DFT results

compound  space group  case  expt.  functional  result
SnGeCSi5  P1, triclinic  Al substitutional on Ge, 1 in 4  -  DFT (r2SCAN)  a-axis lattice constant 3.704 Å; cell length b 6.630 Å; unit-cell edge length c 6.576 Å; mean distance between the dopant and its 4 nearest neighbours 2.471 Å; per-atom volume change ΔV/V0 -0.040 %
HfZrN2 (hafnium zirconium nitride)  P4/nmm, tetragonal  -  -  DFT (PBEsol)  a-axis lattice constant 3.197 Å; unit-cell edge length c 9.050 Å
Hf2ZrTiO8 (hafnium zirconium titanium oxide)  Cmmm, orthorhombic  -  -  DFT (r2SCAN)  a-axis lattice constant 6.749 Å; cell length b 6.751 Å; unit-cell edge length c 6.328 Å
ReMoO6  P4mm  -  -  DFT (PBEsol)  a-axis lattice constant 5.329 Å; unit-cell edge length c 3.806 Å; mass density 5.810 g/cm3; mean nearest-neighbour (NN) spacing 1.838 Å; avg. distance from Re to its 5 NNs 1.862 Å
intermetallic Ca2Au2Pb  P4/mbm, tetragonal  -  a = 8.038, c = 3.825 Å (293 K, diffraction)  DFT (LDA)  a-axis lattice constant 7.833 Å; unit-cell edge length c 3.803 Å; mass density 9.699 g/cm3; mean nearest-neighbour (NN) spacing 2.899 Å; smallest interatomic separation 2.760 Å
MgI2 (magnesium iodide)  -  2D slab  -  DFT (PBE)  a-axis lattice constant 4.201 Å; thickness between the outermost atoms 3.346 Å
tetragonal WSi2  I4/mmm  Zr substituting for W, 1 in 9  -  DFT (PBE)  a-axis lattice constant 3.247 Å; unit-cell edge length c 7.950 Å; mean distance between the dopant and its 10 nearest neighbours 2.689 Å; per-atom volume change ΔV/V0 2.118 %
Ag5PS4Cl2  Amm2, orthorhombic  Si substitutional on P, 1 in 4  -  DFT (PBEsol)  a-axis lattice constant 7.353 Å; cell length b 11.04 Å; unit-cell edge length c 6.075 Å; mean distance between the dopant and its 4 nearest neighbours 2.140 Å; per-atom volume change ΔV/V0 0.115 %
TaPbS2 (tantalum lead sulfide)  P63/mmc, hexagonal  Sb substitutional on Pb, 1 in 8  -  DFT (PBEsol)  a-axis lattice constant 3.321 Å; unit-cell edge length c 17.73 Å; mean distance between the dopant and its 2 nearest neighbours 2.840 Å; per-atom volume change ΔV/V0 -0.599 %
Hg2ZnTe3 (mercury zinc telluride)  Cm, monoclinic  Cd substitutional on Zn, 1 in 5  -  DFT (PBE)  a-axis lattice constant 7.998 Å; cell length b 13.84 Å; unit-cell edge length c 4.599 Å; mean distance between the dopant and its 4 nearest neighbours 2.860 Å; per-atom volume change ΔV/V0 1.378 %
cubic germanium telluride  -  -  a = 6.01 Å (β, rock-salt, high-temperature phase, stable above 630-700 K), density = 6.16 g/cm³ (cubic, 298 K)  DFT (PBEsol)  a-axis lattice constant 5.899 Å; mass density 6.478 g/cm3; mean nearest-neighbour (NN) spacing 2.950 Å; avg. distance from Ge to its 6 NNs 2.950 Å
CdHgSTe  P3m1, trigonal  -  -  DFT (PBEsol)  a-axis lattice constant 4.371 Å; unit-cell edge length c 7.176 Å; mass density 6.610 g/cm3; mean nearest-neighbour (NN) spacing 2.605 Å; avg. distance from Te to its 4 NNs 2.774 Å
BiSb3SeTe5  Cm  -  -  PBE+D3(BJ)  a-axis lattice constant 7.372 Å; cell length b 4.256 Å; unit-cell edge length c 19.94 Å
AlBN2  P3m1  Mg substituting for Al, 1 in 9  -  DFT (PBE)  a-axis lattice constant 2.872 Å; unit-cell edge length c 4.728 Å; mean distance between the dopant and its 4 nearest neighbours 1.944 Å; per-atom volume change ΔV/V0 1.108 %
HfZr2TiO8 (hafnium zirconium titanium oxide)  Fmm2, orthorhombic  N substitutional on O (4-fold site), 1 in 16  -  DFT (r2SCAN)  a-axis lattice constant 6.924 Å; cell length b 7.425 Å; unit-cell edge length c 10.34 Å; average distance from the dopant atom to the nearest neighboring atom 1.927 Å; per-atom volume change ΔV/V0 0.766 %
Al2Ga4P3As3  P1, triclinic  -  -  DFT (r2SCAN)  a-axis lattice constant 6.815 Å; cell length b 6.815 Å; unit-cell edge length c 6.818 Å
ZrCr3Al2C2 (zirconium chromium aluminum carbide)  P3m1, trigonal  -  -  DFT (PBEsol)  a-axis lattice constant 2.932 Å; unit-cell edge length c 13.09 Å
TiNbH4 (titanium niobium hydride)  R-3m, rhombohedral  Zr substitutional on Ti, 1 in 4  -  DFT (PBEsol)  a-axis lattice constant 3.182 Å; unit-cell edge length c 15.57 Å; mean distance between the dopant and its 8 nearest neighbours 2.026 Å; per-atom volume change ΔV/V0 3.281 %
L10 CoPt  P4/mmm, tetragonal  -  a = 2.691, c = 3.684 Å (diffraction); CoPt (phase not stated): density = 15.7 g/cm³ (X-ray density)  DFT (PBE)  a-axis lattice constant 2.690 Å; unit-cell edge length c 3.728 Å; mass density 15.63 g/cm3; mean nearest-neighbour (NN) spacing 2.663 Å; smallest interatomic separation 2.663 Å
LaTeF  P4/nmm  -  -  DFT (PBE)  a-axis lattice constant 4.310 Å; unit-cell edge length c 7.709 Å
In4PAsSb2  R3m, rhombohedral  Si substitutional on In (next to 3 P and 1 Sb), under -0.5% of biaxial strain in the (0001) plane, 25% Si  -  DFT (PBE)  a-axis lattice constant 4.471 Å; unit-cell edge length c 42.40 Å; mean distance between the dopant and its 4 nearest neighbours 2.611 Å; per-atom volume change ΔV/V0 -4.260 %
LaYO3  P-3m1  P substituting for O (next to 4 Y), 1 in 18  -  DFT (LDA)  a-axis lattice constant 3.826 Å; unit-cell edge length c 11.82 Å; mean distance between the dopant and its 4 nearest neighbours 2.637 Å; per-atom volume change ΔV/V0 5.383 %
In3PAs2  P3m1, trigonal  -  -  DFT (PBEsol)  a-axis lattice constant 4.248 Å; unit-cell edge length c 10.41 Å; mass density 5.360 g/cm3; mean nearest-neighbour (NN) spacing 2.586 Å; smallest interatomic separation 2.546 Å
Si2N2O (disilicon dinitride oxide)  Cmc21, orthorhombic  Cl substitutional on O, 1 in 6  -  DFT (PBE)  a-axis lattice constant 9.306 Å; cell length b 5.549 Å; unit-cell edge length c 4.892 Å; mean distance between the dopant and its 2 nearest neighbours 2.222 Å; per-atom volume change ΔV/V0 3.728 %
HfSSe  Cm, monoclinic  -  -  PBE+D3(BJ)  a-axis lattice constant 13.51 Å; cell length b 3.660 Å; unit-cell edge length c 8.693 Å; lattice parameter β (conventional cell) 105.4 degrees
NbSiAs  P4/nmm, tetragonal  Zr substitutional on Nb, 1 in 8  -  DFT (r2SCAN)  a-axis lattice constant 3.513 Å; unit-cell edge length c 7.977 Å; mean distance between the dopant and its 9 nearest neighbours 2.743 Å; per-atom volume change ΔV/V0 1.373 %
TaNbP2  Pmm2  -  -  DFT (r2SCAN)  a-axis lattice constant 3.330 Å; cell length b 3.330 Å; unit-cell edge length c 11.43 Å; mass density 8.802 g/cm3; mean nearest-neighbour (NN) spacing 2.531 Å; smallest interatomic separation 2.527 Å
Al6P5As  Pmm2, orthorhombic  -  -  DFT (PBE)  a-axis lattice constant 3.925 Å; cell length b 11.78 Å; unit-cell edge length c 5.542 Å
Si5C3Ge2  Cm  Ga substituting for Si (site 5 of 5), 10% Ga  -  DFT (r2SCAN)  a-axis lattice constant 11.69 Å; cell length b 3.202 Å; unit-cell edge length c 8.504 Å; per-atom volume change ΔV/V0 -0.527 %
CoAuSi2 (cobalt gold silicide)  Pmn21, orthorhombic  -  -  DFT (PBE)  a-axis lattice constant 3.511 Å; cell length b 5.483 Å; unit-cell edge length c 5.945 Å; mass density 9.056 g/cm3; mean nearest-neighbour (NN) spacing 2.355 Å; smallest interatomic separation 2.323 Å
Ta2VC3  I4/mmm  Nb substituting for Ta, 25% Nb  -  DFT (PBE)  a-axis lattice constant 3.110 Å; unit-cell edge length c 13.21 Å; mean distance between the dopant and its 6 nearest neighbours 2.209 Å; per-atom volume change ΔV/V0 -0.026 %
MgHg4Te5  I-4m2  Sb substituting for Te (site 2 of 3), 10% Sb  -  DFT (PBEsol)  a-axis lattice constant 4.572 Å; unit-cell edge length c 32.72 Å; mean distance between the dopant and its 4 nearest neighbours 2.737 Å; per-atom volume change ΔV/V0 -0.477 %